Computed values

With PBEsol, we obtain for Ba2In2O5 (space group Ima2) (remark: without LO-TO splitting) an ω_max(Γ) of 627 cm⁻¹.

Calculations on tetragonal Ag1 Hf1 Zr2 (space group P4/mmm, No. 123) with BEEF-vdW yield an E_form of -0.07 eV per atom.

Calculations on rhombohedral Al4 Cu1 (space group R-3m, No. 166) (on the lattice of AgAl4) with r²SCAN yield an average nearest-neighbor distance ⟨d_NN⟩ of 2.729 Å and a Cu-site bond length averaged over the 12 nearest neighbours of 2.753 Å.

Calculations on LiNbO3-type MgTiO3 (space group R3c) (+2% uniaxial strain along [11-20]) with r²SCAN yield an average strain perpendicular to the loading direction of -0.535 %.

Calculations on rhombohedral Ga1 Ir1 Sr2 (space group R3m, No. 160) with vdW-DF-cx (remark: doubtful) yield an avg. Fermi velocity v_F of 3.960 10⁵ m/s.

Calculations on cubic Nb1 O1 (space group Pm-3m, No. 221) (at 7.5 GPa) with PET-OMAD-S (machine-learned potential) yield a volume of 11.9 Å³ per atom. Experiment gives Nb1 O1 (Pm-3m) at ambient pressure a volume of 12.44 Å³/atom (diffraction).

With HSE06, we obtain for Mg2CdZn2Se5 (space group R3m) (+1.5% biaxial strain in the (0001) plane) a calculated direct band gap of 2.190 eV.

With HSE06, we obtain for tetragonal Al2 Ga2 Mg1 (space group I4/mmm, No. 139) a volume of 19.0 Å³ per atom.

Calculations on MgCdCu4O6 (space group Pmm2) with AM05 yield a volume of 10.9 Å³ per atom.

With r²SCAN, we obtain for rhombohedral Mg6 S2 Se5 Zn1 (space group R3m, No. 160) (remark: without LO-TO splitting) an ω_max(Γ) of 395 cm⁻¹.

Calculations on monoclinic Pd1 S3 Si1 (space group C2/m, No. 12) with r2SCAN+rVV10 yield a hole effective mass m_h* harmonically averaged over directions of 1.381 mₑ.

With r²SCAN, we obtain for wurtzite GaN (space group P63mc) (+3% biaxial strain in the (11-20) plane) a strain along the (11-20) plane normal of -1.600 %.

Calculations on monoclinic C1 N3 Nb4 (space group P2/m, No. 10) with BLYP yield an E_form of -1.10 eV per atom.

Calculations on tetragonal Co2 Pt1 Ti1 (space group P4/mmm, No. 123) (-2.25% biaxial strain in the (001) plane) with SevenNet-l3i5 (machine-learned potential) (remark: without LO-TO splitting) yield an ω_max(Γ) of 241 cm⁻¹.

With HSE06, we obtain for CsAuF6 (space group R-3m) a lattice parameter along the a axis of 8.180 Å, a c-axis length of 8.182 Å, a crystal density of 4.663 g/cm^3, an average nearest-neighbor distance ⟨d_NN⟩ of 2.059 Å, a shortest center-to-vertex distance in the Au coordination polyhedron of 1.895 Å and a longest center-to-vertex distance in the Au coordination polyhedron of 1.895 Å.

With SG4, we obtain for Zr4Te3Se (space group C2) an E_form of -1.10 eV per atom.